AgNi₂Ru [R3̄m] by PET-OMat-S (machine-learned potential) → average volume per atom 13.3 Å³/atom
AsBr₄Fr₂I [I4mm] by r2SCAN+SOC → average volume per atom 43.8 Å³/atom
Al₄Ga₃Sr₂Zn [P4̄m2] by vdW-DF3-opt1 → average volume per atom 20.5 Å³/atom
barium tritelluride [C2/m] by DFT (PBEsol) → average volume per atom 35.7 Å³/atom
Pb₄SSe₂Te [C2/m] by HSE06 hybrid DFT → average volume per atom 29.9 Å³/atom
CdHg₄S₅ [I4̄] by r2SCAN meta-GGA → average volume per atom 25.9 Å³/atom
F₆PbRb₂Zn [Fm3̄m], at 5 GPa by r2SCAN meta-GGA → average volume per atom 16.3 Å³/atom
VIr2Zn [P4/mmm] by r2SCAN+D3(BJ) → average volume per atom 13.5 Å³/atom
CrTaW₂ [Imm2] by AM05 → average volume per atom 15.0 Å³/atom
CdSeTe₃Zn₃ [Amm2], +0.5% biaxial strain in the (010) plane by PET-OMAD-S (machine-learned potential) → average volume per atom 28.2 Å³/atom
K₄Sb₂Zn [R3̄m] by HSE06 hybrid DFT → average volume per atom 43.5 Å³/atom
K3In2I5 [C2/m] by PET-MAD-S 1.6 (machine-learned potential) → average volume per atom 43.7 Å³/atom
zincblende gallium(III) phosphide by r2SCAN meta-GGA → average volume per atom 20.2 Å³/atom [observed: volume = 20.24 Å³/atom (diffraction)]
PbSn5S6 [C2/m] by HSE06 hybrid DFT → average volume per atom 24.7 Å³/atom
Ag₂CuPt₃ [P3̄m1], -1% uniaxial strain along [11-20] by HSE12s → average volume per atom 15.2 Å³/atom
InPdSb [Fmmm] by r2SCAN meta-GGA → average volume per atom 21.2 Å³/atom
Ga2InAsSb2 [Imm2] by PET-OMAD-S (machine-learned potential) → average volume per atom 28.4 Å³/atom
HfS₃Se₃Zr₂ [P3m1] by r2SCAN+D3(BJ) → average volume per atom 24.0 Å³/atom
AgInNi [F4̄3m] by optB88-vdW → average volume per atom 18.6 Å³/atom
15R-ZnS [R3m], +3.6% uniaxial strain along [11-20] by DFT (PBEsol) → average volume per atom 19.5 Å³/atom [observed: unstrained ZnS (15-layer polytype, R3m): volume = 19.85 Å³/atom (diffraction)]
Bi2Sb2SeTe5 [C2/m] by rVV10 → average volume per atom 34.2 Å³/atom
Ag₂GeSe₄Si [Fmm2] by DFT-LDA → average volume per atom 23.2 Å³/atom
B2 TiCo [Pm-3m] by DFT (PBEsol) → average volume per atom 12.7 Å³/atom
lanthanum aluminum germanide [I4₁md] by PET-OMAD-S (machine-learned potential) → average volume per atom 22.9 Å³/atom [observed: volume = 23.23 Å³/atom (diffraction)]